First-principles data

tetragonal MnFePtNi (P4mm), under biaxial strain of +1.5% in the (100) plane | LDA | density of states within about 0.4 eV of the Fermi level: 0.997 states/eV per atom | largest spin moment on one atom: 2.911 μB | energy relative to the unstrained cell: 7.345 meV/atom | mean in-plane stress, positive in tension: 6.539 GPa
WMoS4, free-standing 2D crystal | PET-OMat-S+D3(BJ) (machine-learned potential) (remark: without LO-TO splitting) | highest zone-center phonon frequency: 455 cm⁻¹
GaSc2N3 (P-3m1) | MACE-MPA-0 (machine-learned potential) | formation energy: -1.3 eV per atom
Y2AlSi2 (Immm), -0.75% biaxial strain in the (001) plane | r2SCAN | lattice constant a: 4.045 Å | lattice constant b: 5.665 Å | lattice constant c: 8.787 Å | density: 4.305 g/cm³ | mean distance to the nearest neighbour: 2.672 Å | shortest distance from Si to its first shell of neighbours: 2.389 Å [experimental value: Y2AlSi2 (Immm): a = 4.05, b = 5.748, c = 8.663 Å (diffraction, on the paper's own axes)]
monoclinic HfSi5N8 (Pm) | GFN1-xTB (tight binding) | volume: 12 Å³ per atom
RbSn2P3O12 (R-3), +1.6% uniaxial strain along [0001] | PBEsol (remark: doubtful) | hole mass (harmonic mean over directions): 9.255 m_e
trigonal NbSiC2 (P3m1) | PET-OMAD-S (machine-learned potential) | volume: 12 Å³ per atom
SnWS4, free-standing 2D crystal | rSCAN | calculated band gap: 0.0 eV